Computed values

r2SCAN meta-GGA run on CuAuCdGeS3Te [P1] (remark: without LO-TO splitting) finished: highest zone-center phonon = 355 cm-1
HSE06 hybrid DFT run on MgSiO3 [#72], [001], [010] shear strain component = +3.38% (remark: without LO-TO splitting) finished: highest zone-center phonon = 1127 cm-1 [measured: unstrained MgSiO3 (R-3): highest zone-centre phonon 802 cm⁻¹ (powder, 293 K, Raman spectroscopy)]
PET-OMat-S (machine-learned potential) run on TiW2MoSi8 [#47] (remark: without LO-TO splitting) finished: highest zone-center phonon = 421 cm-1
GGA-PBEsol run on W2AuPd3 [#25], ε_[001] = +1.6%, uniaxial (remark: without LO-TO splitting) finished: highest zone-center phonon = 215 cm-1
HSE06 hybrid DFT run on Zn5NiO6 [C2/m], +1.5% shear strain between [100] and [010] (remark: without LO-TO splitting) finished: highest zone-center phonon = 542 cm-1
r²SCAN+D3(BJ)-ATM run on RbSiH2 [#5] (remark: without LO-TO splitting) finished: highest zone-center phonon = 1946 cm-1
rVV10 run on SbSBr [#12], P = 4 GPa (remark: without LO-TO splitting) finished: highest zone-center phonon = 305 cm-1
GGA-PBEsol run on Ca2CdO3 [#71] (remark: without LO-TO splitting) finished: highest zone-center phonon = 722 cm-1
GGA-PBEsol run on Mg2HgZn3Se6 [#156] (remark: without LO-TO splitting) finished: highest zone-center phonon = 320 cm-1
GGA-PBEsol run on Tc2As3P5 [#1], keeping the Mn2As3P5 lattice (remark: without LO-TO splitting) finished: highest zone-center phonon = 539 cm-1
PET-MAD-S 1.6+D3(BJ) (machine-learned potential) run on chalcopyrite ZnSiN2 (remark: without LO-TO splitting) finished: highest zone-center phonon = 887 cm-1
BEEF-vdW run on NiPtAg2O4 [#10], ε_[010] = +1.5%, uniaxial (remark: without LO-TO splitting) finished: highest zone-center phonon = 602 cm-1
DFT-LDA run on gamma-GaSe, ε_[1-100] = +2%, uniaxial (remark: without LO-TO splitting) finished: highest zone-center phonon = 308 cm-1 [measured: unstrained GaSe (γ, R3m): highest zone-centre phonon 307.4 cm⁻¹ (single crystal, 298 K, A1 mode, Raman scattering)]
HSE06 hybrid DFT run on CuAuIn [#74] (remark: without LO-TO splitting) finished: highest zone-center phonon = 212 cm-1
MACE-MPA-0 (machine-learned potential) run on CV2 [#164], [0001], [1-100] shear strain component = +3.6% (remark: without LO-TO splitting) finished: highest zone-center phonon = 561 cm-1
HSE06 hybrid DFT run on BaPt3P [#99] (remark: doubtful: it relaxed to a cell whose proportions differ from the given one's by over 8%; without LO-TO splitting) finished: highest zone-center phonon = 351 cm-1
GGA-PBEsol run on TaRh2Cu [#123] (remark: without LO-TO splitting) finished: highest zone-center phonon = 236 cm-1
GGA-PBEsol run on MgCoGe [#129], (001) in-plane biaxial strain of +1.5% (remark: without LO-TO splitting) finished: highest zone-center phonon = 289 cm-1
HISS run on NbPd [#51], keeping the VPd lattice (remark: without LO-TO splitting) finished: highest zone-center phonon = 320 cm-1
GGA-PBEsol run on InGaAsBi [#115] (remark: without LO-TO splitting) finished: highest zone-center phonon = 221 cm-1
r2SCAN meta-GGA run on CaP3 [#12], keeping the BaP3 lattice (remark: without LO-TO splitting) finished: highest zone-center phonon = 416 cm-1
r2SCAN meta-GGA run on AgGa3As2Se2 [#115], (110) in-plane biaxial strain of +1.2% (remark: without LO-TO splitting) finished: highest zone-center phonon = 276 cm-1
GGA-PBEsol run on CsZn4BiAs2 [#123], ε_[001] = +1%, uniaxial (remark: without LO-TO splitting) finished: highest zone-center phonon = 209 cm-1
r²SCAN+D3(BJ) run on Pt2SSe3 [#8] (remark: without LO-TO splitting) finished: highest zone-center phonon = 315 cm-1